Within r2SCAN, a (100) slab of orthorhombic ThFe2Co3 intermetallic (Cmmm, orthorhombic) (remark: perhaps lowered by a distortion) is found to have a surface energy per unit area of 1.8 J/m².
Within r2SCAN, a monoclinic platinum silicide Pt5Si2(11-1) slab (C2/c, monoclinic) is found to have a surface energy per unit area of 1.5 J/m².
A (112) slab of monoclinic Ni3Sn4 intermetallic (C2/m, monoclinic) (spin-paired calculation) was studied in r2SCAN, where its surface energy per unit area equals 1.1 J/m².
a monoclinic Y3GeN2(001) slab (C2/m, monoclinic) was studied in r2SCAN, where its work function equals 3.2 eV.
rhombohedral strontium iron oxide Sr4FeO6 (R-3c, rhombohedral) was studied in r2SCAN, where its ΔE_f equals -2.6 eV atom⁻¹.
a tetragonal lanthanum osmium palladium antimonide La16OsPd15Sb32(110) slab (I-42m, tetragonal) was studied in r2SCAN+rVV10, where its surface energy per unit area equals 1.1 J/m².
SbSe2 (C2/m) was studied in r2SCAN+rVV10, where its atomic volume equals 28 Å³ per atom.
Within r2SCAN, a monoclinic Cu2HgGeTe3S(001) slab (Cm, monoclinic) is found to have a surface energy per unit area of 0.3 J/m².
As measured, Nb3Te4 (P63/m) has a volume of 25.69 Å³/atom (diffraction). Within PBEsol, Nb3Te4 (P63/m) is found to have an atomic volume of 25 Å³ per atom.
Within r2SCAN+rVV10, monoclinic Ga3AsTe2Se (Cm, monoclinic) is found to have a rigidity modulus of 27 GPa and a Young's modulus E of 67 GPa.
Within BEEF-vdW, on RPBE's structures, a (100) slab of cubic CsPd4Bi12 intermetallic (Im-3, cubic) is found to have a ΔE_ads of H* (DFT, BEEF-vdW) of 0.28 eV, a BEEF-vdW-computed energy of adsorption for CO of -0.47 eV and a hydrogen adsorption energy minus CO adsorption energy calculated with the BEEF-vdW functional of 0.75 eV.
Within HSE06, TiSnO4 (P-421m) is found to have a computed E_g of 3.5 eV.
monoclinic Fe6Ga2Al intermetallic (C2/m, monoclinic) was studied in r2SCAN, where its ΔE_f equals -0.1 eV atom⁻¹.
Within r2SCAN, LaInTeO6 (P-31c) is found to have a ΔE_f of -2.2 eV atom⁻¹.
Within the study of adsorption in HSE06 (starting from r2SCAN's structures), a trigonal hafnium titanium nitride Hf5TiN6(10-10) slab (P-3m1, trigonal) is found to have a ΔE_ads(CO) at the HSE06 level of -0.968 eV.
Within RPBE, orthorhombic palladium telluride Pd4Te (Fdd2, orthorhombic) is found to have a RPBE adsorption energy of H of -0.13 eV, a RPBE adsorption energy of OOH of 4.245 eV and a RPBE adsorption energy difference ΔE_H − ΔE_OOH of -4.37 eV.
Within r2SCAN+U, a monoclinic neodymium vanadium oxide NdVO3(112) slab (P2_1/m, monoclinic) (remark: 4f levels left out) is found to have a valence band maximum below the vacuum level of 4.4 eV.
tetragonal tin vanadium oxide SnV2O6 (P4_2/mnm, tetragonal) was studied in HSE06, where its computed minimum direct energy gap equals 2.62 eV.
The (10-11) surface of VCrGeC (P-3m1) (no spin) was studied in r2SCAN, where its surface energy per unit area equals 1.8 J/m².
Within r2SCAN, a (01-12) slab of rhombohedral Sr2Mg2Ga15 intermetallic (R-3m, rhombohedral) is found to have a work function of 3.8 eV.
Within PBEsol, Nb5Si3 (P63/mcm) is found to have a magnetization M of 0.0 μB per atom.
Within G0W0 from r2SCAN, monoclinic strontium gallium oxide Sr5Ga6O14 (P2_1/c, monoclinic) (start: r²SCAN) is found to have a smallest direct quasiparticle gap from G0W0 on top of r2SCAN of 5.64 eV and an energy difference between the lowest direct and fundamental quasiparticle gaps (G₀W₀, r²SCAN starting point) of 0.02 eV.
Within the study of a defect (r2SCAN+rVV10, against HSE06's band edges), the hydrogen interstitial in cubic ordered GaSb0.75As0.25 (P-43m, cubic) is found to have a defect formation energy for a midgap Fermi level, minimized over the allowed atomic chemical potentials of 1.82 eV.
Within r2SCAN, a tetragonal Ti2GeO6(201) slab (P4_2/mnm, tetragonal) is found to have a surface energy per unit area of 1.0 J/m².